First-principles data

## caesium tungstate (Cs2WO4) (space group C2/m)
r²SCAN+rVV10 results
volume: 22.4 Å³/atom

## Ac2MgTiO6 (space group C2/m)
DFT (r2SCAN) results
volume: 12.7 Å³/atom

## BaCmF6 (space group C2)
DFT (r2SCAN) results
volume: 15.3 Å³/atom

## CNI (space group R3m)
rev-vdW-DF2 results
volume: 25.4 Å³/atom

## iron(III) vanadate (FeVO4) (space group P-421m)
PBE+U results
volume: 10.3 Å³/atom
measured: FeVO4 (Cmcm): volume = 11.86 Å³/atom (diffraction)

## MnCoBe4 (space group P63mc)
DFT (r2SCAN) results
volume: 8.8 Å³/atom

## Ca9Al (space group Cmcm)
DFT-PBE results
volume: 39.4 Å³/atom

## lithium hexafluoroarsenate(V) (LiAsF6) (space group R-3)
r²SCAN0 results
volume: 11.4 Å³/atom

## LaSc3S6 (space group C2/m)
DFT (r2SCAN) results
volume: 24.3 Å³/atom

## LiZnGa3P4 (space group P-43m)
r²SCANh results
volume: 18.6 Å³/atom

## Cs3Tl2Cl5 (space group Cmmm)
r²SCAN+rVV10 results
volume: 31.4 Å³/atom

## LiSr2In (space group Fm-3m)
DFT (r2SCAN) results
volume: 34.5 Å³/atom

## GdMoO4Cl (space group C2/m)
DFT (r2SCAN) results
volume: 17.8 Å³/atom

## CsSe (space group Immm)
DFT (r2SCAN) results
volume: 48.9 Å³/atom

## CsNaCl2 (space group Fddd)
DFT-PBE results
volume: 36.5 Å³/atom

## Th2Ta2Fe15 (space group R-3m)
DFT (r2SCAN) results
volume: 14.7 Å³/atom

## CaTaN2 (space group P63/mmc)
DFT (r2SCAN) results
volume: 12.0 Å³/atom

## V5OF8 (space group Immm)
r²SCAN+U results
volume: 12.5 Å³/atom

## Cr2Ta4O13 (space group C2/m)
r²SCAN+U results
volume: 13.0 Å³/atom

## KLu2PS2 (space group R-3m)
r²SCAN+rVV10 results
volume: 23.4 Å³/atom

## potassium iron disulfide (KFeS2) (space group C2/c)
DFT (r2SCAN) results
volume: 25.0 Å³/atom
measured: volume = 24.80 Å³/atom (diffraction)

## Nb2F9 (space group P1)
DFT (r2SCAN) results
volume: 14.2 Å³/atom

## Ti2TcAl (space group Fm-3m)
DFT (r2SCAN) results
volume: 15.3 Å³/atom

## titanium(III) fluoride (TiF3) (space group C2/c)
r²SCAN+U results
volume: 13.9 Å³/atom
measured: TiF3 (R-3c): volume = 14.53 Å³/atom (diffraction)